Calculated properties

| Formula | Space group | System | Method | Result | lab value |
|---|---|---|---|---|---|
| In2CuAu3Sn3 | P3m1 | - | DFT (PBEsol) | lowest zone-center optical phonon frequency (negative if imaginary) 11.23 cm-1 | - |
| AgIn5SeS7 | R3m | - | r2SCAN meta-GGA | V/N 23 Å^3/atom | - |
| C8H7BrO2Ru | P-1 | - | r²SCAN+D3(BJ) | calculated band-gap energy 2.8 eV | - |
| ScGaBr6 | Fm-3m | - | DFT (PBEsol) | bulk modulus 37 GPa | - |
| SnBr2 | Pnma | uniaxial strain ∥ [001]: -3% | rev-vdW-DF2 | reciprocal of the direction-averaged inverse hole effective mass 0.769 m0; ΔE vs. the undeformed cell 1.119 meV per atom; uniaxial normal stress (compression negative) -0.402 GPa | - |
| Ta2O5 | Pmmn | uniaxial strain ∥ [100]: -1% | r2SCAN meta-GGA | calculated band-gap energy 2.7 eV | unstrained Ta2O5 (phase not stated): band gap = 4.2 eV (300 K) |
| As2Se3 | C2/m | at 1.5 GPa | B3LYP | calculated direct band gap 1.462 eV | As2Se3 (phase not stated) at ambient pressure: smallest direct gap = 2.0 eV (single crystal, 300 K, optical absorption) |
| C6H6 | Pbca | +2.25% biaxial strain in the (010) plane | non-SCC DFTB+LJ (tight binding) | calculated band-gap energy 5.5 eV | unstrained C6H6 (Pbca): band gap = 7.6 eV (lower end of the quoted range of measured gaps) |